{"compound": "SnO2", "space_group": "P2/m", "method": "HSE06", "cell volume per atom [Å3/atom]": 12.0, "experimental value": "SnO2 (P42/mnm): volume 11.92 Å³/atom (diffraction)"}
{"compound": "Rb3AuSe2", "space_group": "R-3c", "method": "PBE", "cell volume per atom [Å3/atom]": 40.6}
{"compound": "Ca2PdH4", "space_group": "Imm2", "method": "r²SCAN", "cell volume per atom [Å3/atom]": 13.5}
{"compound": "TbCoGa", "space_group": "Pnma", "system": "no spin", "method": "PBE", "cell volume per atom [Å3/atom]": 17.9}